Crystal  Space group  Case  Method  Remark  Result  lab value
nickel niobium germanide Ni4Nb4Ge7  I4/mmm, no. 139  -  PBE  -  highest spin magnetic moment among all atomic sites 0.000 μ_B  -
CsSb2Se4  P-1, no. 2  under biaxial strain of +1% in the (001) plane  PBE+D3(BJ)  -  hole conductivity effective mass (directional harmonic mean) 0.636 m_e; E_strain 0.830 meV per atom; mean biaxial stress (tension positive) 0.419 GPa  -
aluminum gallium phosphide AlGaP2  P3m1, no. 156  under biaxial strain of +2% in the (0001) plane  PET-MAD-S 1.6 (machine-learned potential)  -  E_strain 9.345 meV per atom; mean biaxial stress (tension positive) 3.563 GPa  -
InAlPAs  P3m1  -  SevenNet-0 (machine-learned potential)  -  cell volume per atom 24.8 Å³ per atom  -
AlBP2  Pmm2, no. 25  -  rSCAN  -  calculated band gap 0.69 eV  -
rutile SnO2  P42/mnm, no. 136  -  revPBE  -  E_f -1.48 eV per atom  formation enthalpy -580.7 kJ/mol (tetragonal, 298 K)
body-centered cubic Mo  -  -  LDA  -  DOS within ~0.2 eV of EF 0.633 states/eV per atom; mean carrier speed at the Fermi energy 8.030 10⁵ m/s; GH 129.3 GPa; E_VRH 339.4 GPa; C11 527.0 GPa; C12 189.8 GPa  shear modulus 125 GPa (polycrystal, 293 K), Young's modulus 324 GPa (bcc), C11 460 GPa (bcc), C12 176 GPa (bcc, single crystal, 298 K)
Cd3Hg3Se2Te4  P3m1, no. 156  -  PBE  -  unit cell dimension a 4.604 Å; lattice parameter c 22.51 Å; density 6.460 g cm⁻³; mean NN distance 2.795 Å  -
potassium titanium sulfide KTiS2  R-3m, no. 166  under biaxial strain of +1.5% in the (11-20) plane  PBEsol  -  magnetic moment 0.24 Bohr magnetons per atom  -
strontium hafnium niobium oxide Sr2HfNbO6  P4/mmm, no. 123  -  LDA  doubtful: it includes the strain energy of another functional's geometry  E_f -3.42 eV per atom  -
Na5AuO2S  P4/mmm, no. 123  under biaxial strain of -2.4% in the (001) plane  GLLB-SC  -  calculated smallest direct gap 4.849 eV  -
wurtzite CdTe  P63mc  -  PBE  doubtful  mean clamped-ion dielectric constant 9.144; zero-frequency electronic refractive index (directional average) 3.024  CdTe (F-43m): refractive index 2.67 (at 2000 nm); CdTe (zincblende, F-43m): electronic permittivity 7.18
hafnium zirconium oxide HfZrO4  P-4m2, no. 115  +1.12% shear, axes [110] and [001]  HSE06@PBE  -  calculated smallest direct gap 6.352 eV  -
Sr2IrO2S2  I4/mmm, no. 139  -  PBEsol  -  DOS spin polarization near EF -33.03 %; highest spin magnetic moment among all atomic sites 0.405 μ_B  -
beta-Ti  -  -  GFN1-xTB (tight binding)  -  cell volume per atom 17.8 Å³ per atom  volume 17.68 Å³/atom (298 K, diffraction)
MoIrCuAl6 intermetallic  I4mm, no. 107  -  PET-OMat-S (machine-learned potential)  -  softest optical mode frequency at q = 0 (negative if unstable) 81.08 1/cm  -
PbZnS2  P3m1  -  rev-vdW-DF2  -  density 5.371 g cm⁻³; mean NN distance 2.462 Å; unit cell dimension a 3.904 Å; lattice parameter c 7.888 Å; mean first-shell distance at the S site 2.517 Å  -
V2SnSiH2  Pmm2  -  PW91  -  DOS within ~0.2 eV of EF 0.469 states/eV per atom  -
Pt6PbSb  P4/mmm  -  PBE  -  density 18.00 g cm⁻³; mean NN distance 2.871 Å; unit cell dimension a 4.117 Å; lattice parameter c 8.158 Å; ⟨d⟩ from the Pt site to its 12 NNs 2.902 Å  -
indium aluminum arsenide In2AlAs3  I-4m2, no. 119  under biaxial strain of -3.6% in the (110) plane, other dimensions fixed  PET-OMat-S (machine-learned potential)  -  E_strain 29.05 meV per atom; mean biaxial stress (tension positive) -5.094 GPa  -
bismuth titanium oxide BiTiO3  R3m, no. 160  -  r2SCAN  -  E_f -2.18 eV per atom  -
cadmium magnesium oxide Cd3Mg4O7  Imm2, no. 44  -  LDA  -  hole conductivity effective mass (directional harmonic mean) 1.330 m_e  -
yttrium aluminum oxide YAlO3  R-3c, no. 167  under biaxial strain of +1% in the (0001) plane  PET-MAD-S 1.6 (machine-learned potential)  -  softest optical mode frequency at q = 0 (negative if unstable) 14.37 1/cm  -
KTe2O6  Fd-3m, no. 227  -  SevenNet-0 (machine-learned potential)  -  cell volume per atom 16.0 Å³ per atom  KTe2O6 (C2/m): volume 14.34 Å³/atom (diffraction)